First-principles data

Q: What does DFT (PBEsol) give for FePtPdNi in R3m (biaxially strained by +2% in the (10-10) plane, cell otherwise fixed)?
A: The mean NN distance is 2.560 Å, the shortest bond length from Pt to its first coordination sphere is 2.663 Å and the largest Pt–ligand distance in the first coordination shell is 2.896 Å.

Task: estimate the PET-OMat-S (machine-learned potential) result for MgCr2O4 in I41/amd (+3% biaxial strain in the (001) plane) (remark: doubtful).
Answer: elastic strain energy 13.04 meV atom⁻¹ and mean in-plane stress (negative in compression) 6.032 GPa

Q: What does DFT (PBEsol) give for Mn<sub>2</sub>Cu<sub>2</sub>GeSb in Pmm2 ((100) in-plane biaxial strain of +2%)?
A: The volume is 15 A^3/atom.

Q: What does PBEsol+U give for MoO<sub>2</sub>Se in P4/mmm?
A: The volume is 18 A^3/atom.

Task: estimate the B3LYP result for MoSSe in P-6m2 (biaxially strained by +1.5% in the (0001) plane, cell otherwise fixed).
Answer: computed direct band gap 1.537 eV

Task: estimate the SCAN result for TaWSSe3 in P3m1 (+1.5% biaxial strain in the (0001) plane).
Answer: electronic DOS in a window of about ±0.2 eV centered on the Fermi energy 0.428 states/eV per atom

Q: What does rev-vdW-DF2 give for ReNbTe<sub>4</sub> in P3m1 (external pressure of 6 GPa)?
A: The electronic DOS in a window of about ±0.2 eV centered on the Fermi energy is 0.572 states/eV per atom.

Q: What does DFT (PBEsol) give for ordered Cd<sub>0.5</sub>Hg<sub>0.5</sub>Te in P-4m2 (external pressure of 3 GPa)?
A: The lowest Γ-point phonon frequency excluding acoustic modes (imaginary reported as negative) is 14.18 1/cm.

Q: What does DFT (r2SCAN) give for Nb<sub>2</sub>SnO<sub>6</sub> in P-3m1 (external pressure of 6 GPa)?
A: The volume is 11 A^3/atom.
When Nb2SnO6 (C2/c) at ambient pressure is measured, the volume is 12.87 Å³/atom (diffraction).

Q: What does DFT (r2SCAN) give for VTaO<sub>4</sub> in Cmc2<sub>1</sub> (external pressure of 10 GPa)?
A: The volume is 11 A^3/atom.

Q: What does DFT (PBE) give for ordered Si<sub>0.5</sub>Sn<sub>0.5</sub> in Cm?
A: The DOS at E<sub>F</sub> is 0.434 states/eV per atom.

Task: estimate the DFT (PBE) result for ω-WB<sub>2</sub>.
Answer: electronic DOS in a window of about ±0.4 eV centered on the Fermi energy 0.263 states/eV per atom

Task: estimate the rigid-ion Morse (force field) result for ZrGeO<sub>4</sub> in Pmn2<sub>1</sub>.
Answer: volume 11 A^3/atom
In the lab, ZrGeO4 (I41/a) shows a volume of 10.41 Å³/atom (diffraction).

Q: What does PET-OMat-S (machine-learned potential) give for Cd2TeSe in P-4m2 (-1.2% biaxial strain in the (110) plane)?
A: The elastic strain energy is 1.260 meV atom⁻¹ and the mean in-plane stress (negative in compression) is -0.501 GPa.

Q: What does revPBE+D3(BJ) give for ordered In<sub>0.2</sub>Ga<sub>0.8</sub>P<sub>0.4</sub>As<sub>0.6</sub> in R3m?
A: The hole eff. mass (directional harmonic avg.) is 0.114 m_e.

Task: estimate the vdW-DF2 result for NaAlH4 in I-4m2.
Answer: computed direct band gap 2.745 eV

Task: estimate the DFT (PBE) result for γ-Si<sub>3</sub>N<sub>4</sub> ((001) in-plane biaxial strain of +0.5%).
Answer: elastic strain energy 0.690 meV atom⁻¹ and mean in-plane stress (negative in compression) 2.769 GPa

Q: What does DFT (r2SCAN) give for TaZrC<sub>2</sub> in R-3m (same cell size and shape as HfZrC<sub>2</sub>)?
A: The electronic DOS in a window of about ±0.2 eV centered on the Fermi energy is 0.235 states/eV per atom.

Q: What does DFT (PBEsol) give for ordered Cd<sub>0.25</sub>Mg<sub>0.75</sub>S<sub>0.5</sub>Se<sub>0.5</sub> in P3m1?
A: The density ρ is 3.407 g/cc, the mean NN distance is 2.500 Å, the cell length a is 4.143 Å, the c-axis length is 13.36 Å and the ⟨d⟩ from the Mg site to its 4 NNs is 2.512 Å.

Task: estimate the DFT (r2SCAN) result for cubic MgPb<sub>2</sub>TeO<sub>6</sub> ((001) in-plane biaxial strain of +0.75%).
Answer: density ρ 8.564 g/cc, mean NN distance 2.116 Å, shortest bond length from Te to its first coordination sphere 1.917 Å, largest Te–ligand distance in the first coordination shell 1.927 Å and ε<sub>zz</sub> (z normal to the (001) plane) -0.615 %

Q: What does DFT (PBEsol) give for TaSiC<sub>2</sub> in P3m1?
A: The formation energy is 0.4 eV atom⁻¹.

Q: What does Stillinger-Weber (force field) give for ordered Cd<sub>0.5</sub>Zn<sub>0.5</sub>S<sub>0.5</sub>Se<sub>0.5</sub> in P3m1 ((0001) in-plane biaxial strain of -1%)?
A: The volume is 23 A^3/atom.

Q: What does DFT (PBE) give for ordered Hf<sub>0.5</sub>Ti<sub>0.5</sub>O<sub>2</sub> in P-42<sub>1</sub>m ((110) in-plane biaxial strain of -2.4%) (remark: doubtful)?
A: The elastic strain energy is 25.40 meV atom⁻¹.

Task: estimate the PBE+U result for K<sub>2</sub>NiF<sub>5</sub> in C2/m.
Answer: formation energy -2.6 eV atom⁻¹